First-principles data

* 4H-silicon carbide, P63mc starting geometry (form 1): GW (G0W0@PBE) calculated Eg^dir 4.288 eV [measured: SiC (3C, F-43m): smallest direct gap = 6.0 eV (298 K)]
* Zn2SeTe (R3m), [0001] axis strained uniaxially by -2%: PBE0@PBE calculated Eg^dir 2.155 eV [measured: unstrained ZnSe0.5Te0.5 (alloy, F-43m): band gap = 2.12 eV]
* ZrSi2O6 (C2): PBE0@PBE calculated Eg^dir 7.990 eV
* Cs2AgScCl6 (P-3m1): PBE+U calculated Eg^dir 2.973 eV
* HgSiNP (P3m1), [11-20] axis strained uniaxially by -0.75%: DFT (PBE) (remark: doubtful: the gap is so narrow that the bands may be crossed or inverted) calculated Eg^dir 0.044 eV
* SnSiO4 (Cmmm): HSEsol calculated Eg^dir 3.572 eV
* NaCuS (P4/nmm), +3% biaxial strain in the (001) plane: GW (G0W0@PBEsol) calculated Eg^dir 0.855 eV
* Pb2ZrTiO6 (Pmm2), +0.5% biaxial strain in the (001) plane: DFT-LDA calculated Eg^dir 2.269 eV
* ScInN2 (R-3m), +3.6% biaxial strain in the (0001) plane: r²SCAN0 calculated Eg^dir 4.094 eV
* Zn4SiGe3N8 (P1), [010] axis strained uniaxially by -2.4%: revPBE+D3(BJ) calculated Eg^dir 2.195 eV
* InGaAs2 (P3m1), +0.8% isotropic strain within the (0001) plane: PBE0 calculated Eg^dir 0.369 eV [measured: unstrained Ga0.5In0.5As (alloy, F-43m): band gap = 0.81 eV]
* Sc2Cd3SnO8 (Cm): hybrid DFT (HSE06) calculated Eg^dir 2.621 eV
* Sn2PtS5Se (Cm): HSE06@PBE calculated Eg^dir 1.721 eV
* KYS2 (R-3m): GW (G0W0@PBE) calculated Eg^dir 4.598 eV
* W2SeTe3 (P3m1), -1.6% isotropic strain within the (0001) plane: DFT (PBE) calculated Eg^dir 1.032 eV
* tetragonal Ruddlesden-Popper Sr3Hf2O7, -1.6% isotropic strain within the (001) plane: DFT (PBE) calculated Eg^dir 3.990 eV
* alpha-sodium trioxovanadate(V) (C2/c), +1% biaxial strain in (100), no Poisson relaxation: hybrid DFT (HSE06) calculated Eg^dir 4.845 eV [measured: unstrained NaVO3 (C2/c): band gap = 3.1 eV (powder, 295 K, diffuse reflectance)]
* AgCuAl2S4 (I-4), same cell size and shape as AgCuGa2S4: DFT (PBE) calculated Eg^dir 1.487 eV
* rutile magnesium fluoride (P42/mnm), initially in the rutile phase: PBE0 calculated Eg^dir 9.855 eV [measured: band gap = 12.4 eV (reflectance)]
* GeSi3O8 (P-4), [100] axis strained uniaxially by +2%: PW91 calculated Eg^dir 5.545 eV
* ZB indium(III) phosphide: MS2 calculated Eg^dir 1.003 eV [measured: band gap = 1.41 eV]
* MgGeN2 (P3m1), -0.5% biaxial strain in the (0001) plane: GW (G0W0@PBE) calculated Eg^dir 1.391 eV [measured: MgGeN2 (Pna21): band gap = 4.28 eV (film, optical transmittance)]
* ScInAl2N4 (P-42m): DFT (PBE) calculated Eg^dir 2.502 eV
* CdZnW2O8 (P2), [010] axis strained uniaxially by +1.5%: DFT-LDA calculated Eg^dir 2.879 eV
* Hf2ZrS6 (R-3), +2% biaxial strain in (0001), no Poisson relaxation: HSE06@PBE calculated Eg^dir 2.562 eV
* Li2Zn2PAs (R3m): HSE06@PBE calculated Eg^dir 1.733 eV
* Ge9Si (I-4m2), under +2.25% shear between [001] and [110]: hybrid DFT (HSE06) (remark: doubtful: the step to a band edge, which was taken from another method's bands, may not hold here) calculated Eg^dir 0.866 eV
* lithium metathiogermanate (Cc): hybrid DFT (HSE06) calculated Eg^dir 3.737 eV
* Cd4SSeTe2 (P3m1): DFT (PBE) (remark: doubtful: the gap is so narrow that the bands may be crossed or inverted) calculated Eg^dir 0.131 eV
* Sc2O3 (Pbcn): HSE06+D3(BJ)-ATM calculated Eg^dir 5.512 eV [measured: Sc2O3 (Ia-3): band gap = 6.3 eV]
* B1 table salt: GW (G0W0@PBEsol) calculated Eg^dir 8.093 eV [measured: band gap = 8.8 eV (cubic)]
* hafnium titanate (P-4m2): DFT (r2SCAN) calculated Eg^dir 2.850 eV